Simulation summary

At the LDA level, hexagonal AlVO2Se2 (space group P-6m2) (under an applied pressure of 4 GPa) shows a maximum local spin moment of 0.332 μ_B.
According to PBEsol+U, ZrSiO4 (space group C2) (remark: doubtful) has a directionally averaged hole effective mass (harmonic mean) of 2.268 m0.
According to PBE, tetragonal NaLi2CuTiSe4 (space group P-42m) (-1% equibiaxial strain in (001)) has an effective mass of electrons of 1.22 m0.
According to rigid-ion Morse (force field), rutile GeO2 (space group P42/mnm) (+2% biaxial strain in the (001) plane, other dimensions held) has a strain energy per atom of 13.28 meV/atom and a mean in-plane stress (negative in compression) of 10.58 GPa.
At the MACE-MPA-0 (machine-learned potential) level, cubic strontium tin oxide (space group Pm-3m) shows a vL (polycrystal) of 6.457 km s⁻¹, a speed of sound (shear waves, polycrystal) of 3.748 km s⁻¹ and an elastic-constant Debye temperature TD of 515.3 K.
At the PBEsol level, hexagonal ordered NbAs0.5P0.5 (space group P-6m2) shows an elastic stiffness c13 of 150.7 GPa, an elastic stiffness c33 of 386.3 GPa, an elastic stiffness c44 of 191.3 GPa, a direction-averaged Drude plasma frequency of 2.063 eV, an in-plane Drude plasma frequency of 1.695 eV and an intraband plasma frequency ωp (E ∥ c) of 2.651 eV.
At the PBE+rVV10L level, monoclinic Ti4PtZn (space group C2/m) shows a DOS near EF (about ±0.2 eV) of 0.860 states/eV per atom.
According to LDA, cubic calcium zirconium trioxide (space group Pm-3m) has a calculated Eg of 3.30 eV.
At the r2SCAN level, monoclinic TaWGe2Si2 (space group C2) shows a DOS near EF (about ±0.2 eV) of 0.355 states/eV per atom.
According to MS2, orthorhombic NaCr2O4 (space group Imma) (remark: not the ground state; doubtful: the average over energy may be far from the value at the Fermi level itself, and can even change the other way) has a DOS near EF (about ±0.4 eV) of 0.524 states/eV per atom.
At the r2SCAN+rVV10 level, 1T-hafnium(IV) selenide shows a mean atomic volume of 25.2 Å³ per atom.
At the MACE-MPA-0 (machine-learned potential) level, triclinic CuZn2As2O8 (space group P-1) shows a mean atomic volume of 12.8 Å³ per atom. Measurements on it find a volume of 12.06 Å³/atom (diffraction).